Computed values

TiNb4 (I4/m) | HSE06 | calculated E$_{gap}$ 0.00 eV
cubic potassium trifluoroargentate(II) (KAgF$_3$) (Pm$\bar{3}$m) | LDA | mean density of states in a window of roughly ±0.4 eV centred on E$_F$ 0.264 states/eV per atom
orthorhombic BaCaPb (Pnma), at a pressure of 1 GPa | HSE06 | calculated direct gap E$_g$,dir 0.670 eV
cubic FrKAlAgCl$_6$ (F$\bar{4}$3m) | RS-DDH | calculated direct gap E$_g$,dir 4.909 eV | median energy of optical transitions 12.38 eV
orthorhombic TiMnPdCd (Pmmm) | PET-OMat-S (machine-learned potential) (remark: doubtful: it relaxed to a cell whose proportions differ from the given one's by over 8%) | VRH shear modulus G 41.14 GPa | isotropic Young's modulus in the Voigt–Reuss–Hill (VRH) scheme 106.7 GPa | ν$_H$ 0.297 | longitudinal sound speed in the polycrystalline material 4.112 km/s | transverse elastic wave velocity in the polycrystal 2.208 km/s | θ$_D$^el 292.4 K
H4CoO2F2 (C2/m) | r2SCAN+rVV10 | calculated E$_{gap}$ 1.55 eV
monoclinic germania (GeO$_2$) (C2/m), +0.5% strain applied along the [001] axis | optB88-vdW | calculated E$_{gap}$ 3.71 eV [expt.: unstrained GeO2 (rutile, P42/mnm): band gap 4.68 eV (10 K, optical absorption)]
cubic gold monosulfide (AuS) (Fm$\bar{3}$m) | PBEsol+D3(BJ) | mean atomic volume 16.8 Å^3/atom
orthorhombic Pt$_2$NiCu$_9$ (Cmmm), (001)-plane biaxial strain: +3% | r2SCAN | mean atomic volume 12.2 Å^3/atom
triclinic InAl$_2$B$_2$As$_5$ (P1), Cm ordering, 37% unlike pairs | HSE06 | calculated E$_{gap}$ 0.83 eV
LiNaBi2Te4 (Imma), Imma order with 62% unlike pairs | SevenNet-l3i5 (machine-learned potential) | transverse elastic wave velocity in the polycrystal 1.502 km/s | θ$_D$^el 158.3 K
In2B4PSb5 (P3m1), -0.75% biaxial strain in the (0001) plane | r2SCAN+rVV10 | unit cell dimension a 3.457 Å | length of lattice vector c 25.11 Å | mass per unit volume 5.833 g/cm3 | ⟨d$_{NN}$⟩ 2.301 Å | minimum first-shell distance around B 2.076 Å | longest center-to-vertex distance in the B coordination polyhedron 2.330 Å
hexagonal NiRu$_7$ (P$\bar{6}$m2), -1.5% biaxial (10$\bar{1}$0) strain at constant perpendicular cell length | PET-OMAD-S (machine-learned potential) | energy relative to the unstrained structure 14.09 meV atom⁻¹ | mean in-plane normal stress in the tension-positive convention -12.02 GPa
rhombohedral Na$_2$RuBr$_6$ (R$\bar{3}$) | rev-vdW-DF2 | net magnetization 0.22 Bohr magnetons per atom
monoclinic Cd$_2$Sn$_2$SiO$_8$ (C2/m), at a pressure of 7.5 GPa | r2SCAN | unit cell dimension a 12.70 Å | b 3.086 Å | length of lattice vector c 9.729 Å | mass per unit volume 6.564 g/cm3 | ⟨d$_{NN}$⟩ 1.925 Å | minimum first-shell distance around Sn 1.948 Å
orthorhombic Ni$_2$Pd$_4$Ge$_3$ (Amm2), +2% biaxial (001) strain at constant perpendicular cell length | MACE-MPA-0 (machine-learned potential) | energy relative to the unstrained structure 10.49 meV atom⁻¹ | mean in-plane normal stress in the tension-positive convention 5.507 GPa
hexagonal SrCuSb (P6$_3$/mmc) | r2SCAN (remark: doubtful: the gap is so narrow that the bands may be crossed or inverted) | calculated direct gap E$_g$,dir 0.756 eV
Co5Al (P4/mmm) | rev-vdW-DF2 | calculated E$_{gap}$ 0.00 eV
Fe2Mn (P-3m1) | TM | net magnetization 1.73 Bohr magnetons per atom
orthorhombic AgAu$_5$In$_2$ (Pmm2) | MACE-MPA-0 (machine-learned potential) | mean atomic volume 19.0 Å^3/atom
FeSi2 (Fm-3m), +1.5% biaxial strain in the (111) plane | vdW-DF-cx | mean atomic volume 13.1 Å^3/atom [expt.: unstrained FeSi2 (P4/mmm): volume 12.88 Å³/atom (diffraction)]
orthorhombic V$_3$IrRh (Cmcm) | r2SCAN | E$_f$ -0.33 eV per atom
cubic TiNiPb (F$\bar{4}$3m), using the TiPtPb cell parameters | PBEsol | incompressibility 59 GPa
rhombohedral CdZn$_4$S$_2$Se$_3$ (R3m), (0001)-plane biaxial strain: +1.2% | HSE06 | calculated E$_{gap}$ 2.32 eV
tetragonal V$_2$PdSi$_2$ (P4/mbm), (001)-plane biaxial strain: -1.5% | PBEsol | calculated E$_{gap}$ 0.00 eV
Mn6GaSn (P4/mmm) | MACE-MPA-0 (machine-learned potential) (remark: not the ground state) | VRH shear modulus G 59.59 GPa | isotropic Young's modulus in the Voigt–Reuss–Hill (VRH) scheme 148.3 GPa | C$_{11}$ 138.8 GPa | C$_{12}$ 73.94 GPa | C$_{13}$ 79.75 GPa | C$_{33}$ 126.7 GPa
NbV4Rh5 (P4/mmm), +1.2% uniaxial strain along [100] | r2SCAN | mean atomic volume 14.0 Å^3/atom
orthorhombic LaRhSi$_2$ (Cmcm), [010] axis strained by +2%, remaining dimensions unchanged | r2SCAN | ⟨d$_{NN}$⟩ 2.622 Å | minimum first-shell distance around Si 2.415 Å | longest center-to-vertex distance in the Si coordination polyhedron 2.526 Å
triclinic MgGaAlS$_3$Se (P1) | HSE06 | unit cell dimension a 5.557 Å | b 5.630 Å | length of lattice vector c 6.436 Å | mass per unit volume 3.049 g/cm3 | ⟨d$_{NN}$⟩ 2.308 Å
orthorhombic LaAuO$_2$ (Pnnm), +1.5% biaxial (010) strain at constant perpendicular cell length | r2SCAN | m$_e$* 0.44 mₑ
cubic GaGe (F$\bar{4}$3m), using the SnGe cell parameters | vdW-DF2 | mean density of states in a window of roughly ±0.2 eV centred on E$_F$ 0.901 states/eV per atom | Fermi-surface average of v$_F$ 5.059 10⁵ m/s | VRH shear modulus G 7.95 GPa | C$_{44}$ 12.24 GPa | transverse elastic wave velocity in the polycrystal 1.510 km/s | θ$_D$^el 154.4 K
cubic FeNbF$_6$ (Fm$\bar{3}$m), at a pressure of 6 GPa | r2SCAN | maximum atom-resolved spin moment 3.679 μ_B